Calculated properties

MACE-MPA-0+D3(BJ) (machine-learned potential) predicts that orthorhombic distrontium germanide has a volume of 32 Å³/atom. In the lab, it shows a volume of 33.67 Å³/atom (diffraction).

LDA gives MoSTe (R3m) a volume of 20 Å³/atom.

EAM (force field) gives AlCuNi (Cm) (remark: doubtful: it relaxed to a cell whose proportions differ from the given one's by over 8%) a volume of 13 Å³/atom.

PBE predicts that D022 Pt3V has a volume of 15 Å³/atom. Measurements on Pt3V (I4/mmm) find a volume of 14.58 Å³/atom (diffraction).

EAM (force field) predicts that Al3CuNi (P3m1) has a volume of 16 Å³/atom.

PBEsol predicts that MgPb2 (P-6m2) has a volume of 27 Å³/atom.

r2SCAN gives V2ZnMgF10 (C2) a volume of 12 Å³/atom.

PBE predicts that TiSiN2S (Cm) has a volume of 15 Å³/atom.

SevenNet-l3i5 (machine-learned potential) gives rhombohedral barium metatitanate (R3m) a volume of 14 Å³/atom. In the lab, it shows a volume of 12.84 Å³/atom (diffraction).

PET-MAD-S 1.6 (machine-learned potential) gives AlGa2InSb4 (Pm) a volume of 31 Å³/atom.

LDA predicts that TeSe5 (P1) has a volume of 24 Å³/atom.

PBE gives SnBa2 (Pnma) a volume of 45 Å³/atom.

PET-MAD-S 1.6 (machine-learned potential) gives Sc3ThAs4 (Pm-3m) a volume of 23 Å³/atom.

PBE+D3 predicts that Ag2P2Te5S (C2) has a volume of 28 Å³/atom.

PBE predicts that SnSi2 (P-3m1) has a volume of 25 Å³/atom.

PET-MAD-S 1.6+D3(BJ) (machine-learned potential) predicts that BiSbTe3 (P2/m) has a volume of 34 Å³/atom.

PBE gives VCoP2 (P63/mmc) a volume of 13 Å³/atom.

PBE gives InScO3 (R3c) a volume of 13 Å³/atom.

SevenNet-0 (machine-learned potential) predicts that η-Sn4Au (Ccce) has a volume of 26 Å³/atom. In experiments on Sn4Au (Aea2), the volume is 24.84 Å³/atom (diffraction).

PBE predicts that Al4Mg (R-3m) has a volume of 18 Å³/atom.

GFN1-xTB (tight binding) predicts that CuPt-ordered In2PAs (R3m) has a volume of 27 Å³/atom.

SCAN predicts that 3C-carborundum (F-43m) has a volume of 10 Å³/atom. In the lab, it shows a volume of 10.35 Å³/atom (diffraction).

SevenNet-0 (machine-learned potential) gives NaH2OCl (Cmcm) a volume of 14 Å³/atom.

PET-MAD-S 1.6+D3(BJ) (machine-learned potential) gives 4H-SnSe2 (P63mc) a volume of 26 Å³/atom. Measurements on SnSe2 (P-3m1) find a volume of 25.64 Å³/atom (diffraction).